DFT results

Calculations on Rb$_{2}$PdF$_{3}$Cl [No. 38] with HSE yield a volume of 23.5 Å³/atom.
With GAM, we obtain for SrRu$_{2}$O$_{6}$ [No. 162] (+1.6% biaxial strain in the (10-10) plane) a volume of 14.4 Å³/atom.
With GFN1-xTB (tight binding), we obtain for NbWMo$_{2}$Se$_{8}$ [No. 25] a volume of 18.9 Å³/atom.
With r²SCAN, we obtain for GaAlSb$_{2}$ [No. 160] (at 4 GPa) a volume of 27.4 Å³/atom.
With HSE, we obtain for CaGe2O5 [P-1] a volume of 11.4 Å³/atom. In experiments on CaGe2O5 (P-1), the volume is 11.35 Å³/atom (diffraction).
Calculations on Sn5S2Se3 [Immm] with GGA-PBEsol yield a volume of 25.2 Å³/atom.
Calculations on Ag2HgGeSSe3 [Cm] with LDA yield a volume of 24.2 Å³/atom.
With r²SCAN, we obtain for KLu$_{2}$NbO$_{6}$ [No. 12] a volume of 13.4 Å³/atom.
Calculations on TaNbV$_{2}$C$_{2}$ [No. 156] with TPSS yield a volume of 12.5 Å³/atom.
Calculations on Fe$_{2}$Rh$_{4}$SnPb [No. 65] with PET-OMat-S (machine-learned potential) yield a volume of 15.6 Å³/atom.
Calculations on La$_{2}$AlGe [No. 38] with MACE-MPA-0 (machine-learned potential) yield a volume of 27.7 Å³/atom.
With r²SCAN+D3(BJ), we obtain for Y$_{5}$InN$_{6}$ [No. 10] (+2.4% biaxial strain in the (010) plane) a volume of 14.7 Å³/atom.